Simulation summary

Q: What does r2SCAN, with independent particles give for Ir$_6$Sc$_2$B (Fm$\bar{3}$m, #225)?
A: The film extinction coefficient at 365 nm is 3.28 and the n$_{film}$(365 nm) is 3.23.

Q: What does r²SCAN give for In$_2$Se$_5$ (C2/m, #12)?
A: The computed E$_P$ at the smallest direct gap is 0.60 eV.

Q: What does Boltzmann equation in r2SCAN give for ordered ZnSe$_{0.75}$S$_{0.25}$ (R3m, #160)?
A: The proportion of κ$_L$ due to wave-like phonon tunnelling at 300 K (Boltzmann equation, r2SCAN) is 2.00 %, the highest-to-lowest directional ratio of lattice thermal conductivity κ$_l$ at 300 K obtained by solving the BTE with r2SCAN force constants is 1.12, the minimum over directions of the lattice thermal conductivity κ$_l$ at 300 K from r2SCAN Boltzmann transport is 14.33 W m⁻¹ K⁻¹, the r2SCAN BTE mode-averaged phonon linewidth normalized by frequency at 300 K is 1.40 % and the orientationally averaged κ$_{lat}$ at 300 K from r2SCAN is 15.44 W m⁻¹ K⁻¹.

Task: estimate the r2SCAN+rVV10 result for PbSnO4 (P21212).
Answer: magnetic moment 0.00 Bohr magnetons per atom

Q: What does a thermal average over PBEsol's bands (fitted to HSE06's) give for chalcopyrite GaAgS$_2$?
A: The electron conductivity effective mass (HSE06) is 0.203 m₀.

Q: What does r2SCANh, of the electrons alone, at long wavelengths give for YAB (YAl$_3$B$_4$O$_{12}$) (R32, #155)?
A: The optical birefringence is 0.070 and the refractive index is 1.735.
Measurements on it find a size of the birefringence of 0.0684 (at 1064 nm) and a refractive index of 1.6869 (at 1064 nm, along c).

Task: estimate the r2SCAN's bands fitted to HSE06's (with spin-orbit coupling) result for TlYP2Se6 (P21).
Answer: band gap used in the calculation (HSE06 with spin-orbit coupling) 2.04 eV

Task: estimate the the Boltzmann equation for a metal (r2SCAN, scaled by Ziman's formula, with PBEsol's spin-orbit correction) result for Cd$_2$AuK (R3m, #160).
Answer: phonon-limited resistivity at 77 K from the Ziman formula (r2SCAN, including any spin-orbit correction) 4.84 micro-ohm cm

Task: estimate the r²SCAN result for a (331)-oriented InRuSc$_2$ surface (Fm$\bar{3}$m, #225).
Answer: work function Φ 3.70 eV

Q: What does HSE06 give for LaPN$_2$ (C2/c, #15)?
A: The computed band-gap energy is 1.86 eV.

Task: estimate the r²SCAN result for InMgCuTe$_3$ (C222$_1$, #20) (temperature: 300).
Answer: maximum over directions of the r2SCAN lattice thermal conductivity (LTC) at 300 K 7.38 W m⁻¹ K⁻¹, direction-averaged phonon thermal conductivity of the isotopically pure crystal at 300 K from the Boltzmann transport equation with r2SCAN 6.76 W m⁻¹ K⁻¹, fractional four-phonon contribution to the inverse lifetime of heat-carrying phonons at 300 K from Boltzmann transport theory at the r2SCAN level 16.7 %, Λ at κ$_{cum}$/κ$_L$ = 0.5 (r2SCAN phonon BTE, 300 K) 170.3 nm, lattice contribution to the thermal conductivity along a at 300 K (Boltzmann transport, r2SCAN functional) 5.58 W m⁻¹ K⁻¹ and b-axis κ$_l$ at T = 300 K obtained by solving the BTE with the r²SCAN functional 7.00 W m⁻¹ K⁻¹

Task: estimate the r²SCAN result for zircon-type ZrSiO$_4$.
Answer: static dielectric constant 12.4
In the lab, it shows a static permittivity of 12 (zircon, 293 K).